When an atomically thin sheet of In₆Se₅S is calculated with r2SCAN meta-GGA (remark: doubtful), the harmonic mean of the directional hole effective masses is 7.916 m_0.
When rhombohedral Nb₄VC₅ in R-3m is calculated with PET-OMAD-S (machine-learned potential), the stiffness matrix element C44 is 182.6 GPa.
We ran DFT-LDA on Mo (molybdenum) and found that its cell volume per atom is 15.0 Å³/atom. When it is measured, the volume is 15.59 Å³/atom (diffraction).
When orthorhombic NbWV₂O₈ in Cmm2 (+2.4% biaxial strain in the (100) plane) is calculated with LAK, the theoretical band-gap energy is 0.00 eV.
We ran DFT (PBEsol) on Cs4Sb3Cl3 in Cm and found that its cell volume per atom is 46.0 Å³/atom.
When rocksalt niobium(III) nitride is calculated with DFT-LDA (remark: without LO-TO splitting), the highest optical phonon frequency at Γ is 422 cm⁻¹.
We ran DFT-LDA on orthorhombic CrMnO₄ in Cmmm and found that its total magnetic moment per atom is 0.44 μB per atom. In experiments on Mn0.5Cr0.5O2 (alloy, orthorhombically distorted rutile, CaCl2 type, Pnnm), the saturation moment per atom is 0.107 μB.
We ran DFT (PBE) on CuCr4VS8 in F-43m (+3% biaxial strain in the (001) plane) (remark: not the ground state) and found that its cell volume per atom is 18.1 Å³/atom.
When tetragonal FeCuGaAl in P4mm (at 8 GPa) is calculated with PW91, the N(E) within ~0.2 eV of EF is 0.427 states/eV per atom and the Fermi velocity averaged over the Fermi surface is 4.475 10⁵ m/s.
When half-Heusler ErNiSb in F-43m is calculated with DFT-LDA, the N(E) within ~0.2 eV of EF is 3.393 states/eV per atom, the Fermi velocity averaged over the Fermi surface is 0.513 10⁵ m/s, the DOS spin polarization near EF is -92.06 % and the largest on-site spin moment is 2.563 μ_B.
We ran DFT (PBE) on cubic Cs₂NiF₆ (caesium hexafluoronickelate(IV)) in Fm-3m (remark: without LO-TO splitting) and found that its highest optical phonon frequency at Γ is 592 cm⁻¹.
When orthorhombic Pb₂Zr₂Se₃Te₃ in Amm2 is calculated with DFT-LDA, the N(E) within ~0.2 eV of EF is 0.232 states/eV per atom.
When trigonal Ni₂Au₂In₃Sn₃ in P3m1 (-0.8% biaxial strain in the (10-10) plane) is calculated with rSCAN, the N(E) within ~0.2 eV of EF is 0.303 states/eV per atom.
When cubic ordered Sn₀.₈₇₅Ge₀.₁₂₅ in P-43m (-0.75% biaxial strain in the (110) plane) is calculated with DFT-LDA, the cell volume per atom is 31.2 Å³/atom.
We ran MACE-MPA-0 (machine-learned potential) on orthorhombic TiCu in Pmma and found that its lowest q = 0 optical phonon frequency ν_opt (minus sign if imaginary) is 86.19 cm⁻¹.
When PbAs2S4 in Pnma (-2.25% uniaxial strain along [001], other dimensions held) is calculated with DFT (PBE), the harmonic mean of the directional hole effective masses is 0.816 m_0, the strain energy Es is 1.606 meV per atom and the uniaxial stress (+ tensile, − compressive) is -0.940 GPa.